When Ra2CuO2I (R-3m) is calculated with HSE06 hybrid DFT, the computed lowest direct bandgap is 3.58 eV.

We ran DFT (PBEsol) on Na3NO4 (R3c) and found that its computed lowest direct bandgap is 3.89 eV.

We ran r2SCAN meta-GGA on HgInGaS4 (I-4) and found that its computed lowest direct bandgap is 1.78 eV.

We ran r2SCAN meta-GGA on SrMgGe (Pnma) and found that its computed lowest direct bandgap is 0.32 eV.

We ran r²SCAN+rVV10 on CoBrCl (P2221) and found that its computed lowest direct bandgap is 1.94 eV.

When TlAlO2 (Ima2) is calculated with HSE06 hybrid DFT, the computed lowest direct bandgap is 3.80 eV, the density is 7.25 g/cc and the decomposition energy (negative if stable) is -1 meV atom⁻¹.

When Li2PbMoO6 (R3) is calculated with HSE06 hybrid DFT, the computed lowest direct bandgap is 2.79 eV.

When litharge (lead(II) oxide) is calculated with HSE06+D3, the computed lowest direct bandgap is 3.31 eV, the density is 9.69 g/cc and the decomposition energy (negative if stable) is -173 meV atom⁻¹. In experiments on it, the smallest direct gap is 2.84 eV (300 K, optical absorption) and the density is 9.43 g/cm³ (tetragonal, after shock compression).